We ran PBEsol on NbWO$_4$ (space group Cmmm) (+0.75% uniaxial deformation along [100]) and found that its longest W–X distance (X = first-shell neighbor) is 2.035 Å and its ⟨ε$_⊥$⟩ is -0.125 %.
When Zr2W3N5 (space group R-3m) is calculated with PET-OMat-S (machine-learned potential) (remark: without LO-TO splitting), the top zone-centre optical mode is 538 cm⁻¹.
We ran PBEsol on HfTi3Si2Ge2 (space group Pm) (+1% uniaxial strain along [100]) and found that its V/N is 16 Å3/atom.
We ran LDA on Ge$_4$SSe$_3$ (space group Pm) (+1.2% uniaxial deformation along [100]) and found that its strain-induced change in total energy is 0.181 meV atom⁻¹ and its uniaxial stress (tension positive) is 0.348 GPa.
We ran HSE06@PBE on SrSnZr$_2$O$_6$ (space group P4/mmm) (at 4 gigapascals) and found that its calculated direct gap E$_g$,dir is 4.205 eV.
In the lab, AlCu (C2/m) shows a volume of 14.03 Å³/atom (diffraction). When eta2-AlCu (space group C2/m) (started as C2/m) is calculated with EAM (force field), the V/N is 13 Å3/atom.
When FePt$_2$ (space group P-3m1) is calculated with rVV10, the V/N is 15 Å3/atom.
When CuTaO$_3$ (space group R-3c) is calculated with r2SCAN (remark: doubtful), the harmonic mean of the directional hole effective masses is 2.685 m_0.
When Ga$_4$TeSe$_2$S (space group P3m1) is calculated with PBE+D3(BJ), the compression modulus is 30 GPa.
We ran Stillinger-Weber (force field) on Cd$_4$HgSe$_5$ (space group R3m) and found that its compression modulus is 53 GPa.
When Mo$_4$S$_2$Se$_3$Te$_3$ (space group P3m1) is calculated with PBE (remark: doubtful: it includes the strain energy of another functional's geometry), the formation energy per atom is -0.5 eV per atom.
We ran SevenNet-0 (machine-learned potential) on ErCoMnSi$_2$ (space group I-4m2) (remark: not the ground state) and found that its polycrystalline shear modulus in the Voigt-Reuss-Hill approximation is 51.87 GPa, its aggregate Young's modulus Y (VRH) is 138.1 GPa, its stiffness matrix element C11 is 187.0 GPa, its stiffness matrix element C12 is 103.2 GPa, its stiffness matrix element C13 is 114.2 GPa and its stiffness matrix element C33 is 192.7 GPa.
We ran PBEsol on Ba2InSbO6 (space group P4/mmm) and found that its formation energy per atom is -2.2 eV per atom.
When Al$_6$Sb$_5$Bi (space group P-4m2) is calculated with PBE, the formation energy per atom is -0.1 eV per atom.
When LiCdBi (space group F-43m) is calculated with PBEsol, the polycrystalline shear modulus in the Voigt-Reuss-Hill approximation is 18.08 GPa, the aggregate Young's modulus Y (VRH) is 46.79 GPa, the stiffness matrix element C11 is 55.10 GPa, the stiffness matrix element C12 is 29.30 GPa, the stiffness matrix element C44 is 22.66 GPa and the Poisson's ratio from the Hill-averaged bulk and shear moduli is 0.294.
When Na$_2$BiNbO$_6$ (space group R3) (in the Na$_2$TaNbO$_6$ lattice) is calculated with PBEsol, the static relative permittivity is 45.
We ran HSE06 on TiPtS4 (space group C2/m) (on the lattice of ZrPtS4) and found that its calculated energy band gap is 1.2 eV.
We ran r2SCAN on CoNi$_3$Si$_8$ (space group Cmmm) (+1.6% [010] uniaxial strain, lateral dimensions fixed) and found that its density of states within about 0.4 eV of the Fermi energy is 0.166 states/eV per atom, its strain-induced change in total energy is 2.538 meV atom⁻¹ and its uniaxial stress (tension positive) is 3.882 GPa.
When Sr$_2$RuTaO$_6$ (space group P4/mmm) (+1.5% uniaxial deformation along [110]) is calculated with PBEsol, the density of states within about 0.2 eV of the Fermi energy is 0.270 states/eV per atom, the spin polarisation in the vicinity of the Fermi level is -34.81 %, the largest local magnetic moment (spin contribution) is 0.596 μ_B, the strain-induced change in total energy is 1.764 meV atom⁻¹ and the uniaxial stress (tension positive) is 3.135 GPa.
When PdNi$_5$Al$_6$ (space group C2/m) (under biaxial strain of +1.5% in the (010) plane) is calculated with PBEsol, the longest Ni–X distance (X = first-shell neighbor) is 2.544 Å and the out-of-plane strain normal to (010) is -1.807 %.
We ran PBEsol on Ti2HfCN2 (space group I4mm) and found that its density of states within about 0.2 eV of the Fermi energy is 0.322 states/eV per atom.
We ran LAK on K$_4$AgAuBi$_2$ (space group C2/m) and found that its calculated direct gap E$_g$,dir is 1.306 eV.
When TiSiO$_4$ (space group P2) (under biaxial strain of -1.5% in the (001) plane) is calculated with r2SCAN (remark: doubtful), the harmonic mean of the directional hole effective masses is 2.377 m_0.
We ran PBE on Al$_2$Ti (space group Fm-3m) and found that its lowest ω$_{opt}$(Γ) (< 0 if imaginary) is 232.2 cm⁻¹.